- Pt2CoGa (P2/m): DFT (r2SCAN) atomic volume 14.0 Å^3/atom
- CaZn3O4 (Pmn2_1): hybrid DFT (HSE06) atomic volume 13.1 Å^3/atom
- ScCoGa4Ge (P4/mmm): DFT (r2SCAN) atomic volume 16.0 Å^3/atom
- tantalum(II) oxide (C2/m): DFT (r2SCAN) atomic volume 11.9 Å^3/atom [expt.: TaO (Fm-3m): volume 10.81 Å³/atom (diffraction)]
- Hf3C2Bi2 (R-3m): r2SCAN+D4 atomic volume 19.4 Å^3/atom
- Zr4Mo3C2N2 (I4/mmm): DFT (r2SCAN) atomic volume 13.6 Å^3/atom
- Li4Ba3Cu2Ge2SiS12 (C2): DFT (r2SCAN) atomic volume 22.3 Å^3/atom
- Zr2Cu2As3 (R-3m): DFT (r2SCAN) atomic volume 18.1 Å^3/atom
- Ta4Sn2GeC2 (P-6m2): DFT (r2SCAN) atomic volume 16.2 Å^3/atom
- ZrInB (R-3m), spin-restricted: DFT (r2SCAN) atomic volume 16.5 Å^3/atom
- YWN3 (R-3c), spin-restricted: DFT (r2SCAN) atomic volume 11.9 Å^3/atom
- Mn2FeGe3 (Cmmm): DFT (r2SCAN) atomic volume 14.9 Å^3/atom
- La7Mo8O24 (P1): r2SCAN+U atomic volume 13.5 Å^3/atom
- ZrTiFeNiSb2 (R3m): r2SCAN+rVV10 atomic volume 17.8 Å^3/atom
- ordered InAs0.875P0.125 (F-43m): r2SCAN+rVV10 atomic volume 27.8 Å^3/atom
- Zr5TaN6 (C2/m): DFT (r2SCAN) atomic volume 11.8 Å^3/atom
- CuOsO4 (Cmmm): hybrid DFT (HSE06) atomic volume 10.6 Å^3/atom
- Nb3Mo2In2B5 (Cmcm): r2SCAN+rVV10 atomic volume 13.3 Å^3/atom
- BiSbSe2S2 (Cmc2_1): vdW-DF-cx atomic volume 25.1 Å^3/atom
- WPt3 (C2/m): DFT (r2SCAN) atomic volume 15.2 Å^3/atom
- diiron trioxide (Ia-3): r2SCAN+U atomic volume 10.4 Å^3/atom [expt.: Fe2O3 (R-3c): volume 10.06 Å³/atom (diffraction)]
- HfNiGe (F-43m): r2SCANh atomic volume 16.3 Å^3/atom
- PtCu3Be4 (Im-3m): DFT (r2SCAN) atomic volume 10.1 Å^3/atom
- Sc2SbSe (Pbam): DFT (r2SCAN) atomic volume 23.4 Å^3/atom